We ran PET-OMat-S+D3(BJ) (machine-learned potential) on calcium boride (space group Pm$\bar{3}$m, No. 221) (+1.6% biaxial strain parallel to (110)) and found that its V/N is 10.1 A^3/atom. Experiment gives unstrained CaB6 (Pm-3m) a volume of 10.17 Å³/atom (diffraction).
We ran MEAM (force field) on bcc elemental iron (space group Im$\bar{3}$m, No. 229) and found that its longitudinal sound velocity v$_{l}$ (polycrystalline) is 6.051 km s⁻¹, its transverse acoustic velocity v$_{T}$ in polycrystalline form is 3.315 km s⁻¹ and its θ$_{D}$ from the mean sound velocity is 484.2 K. In experiments on Fe (Im-3m), the longitudinal speed of sound is 5920 m/s (acoustic wave velocities), the transverse speed of sound is 3.22 km/s (soft iron) and the Debye temperature is 460 K (α, calorimetric, specific heat).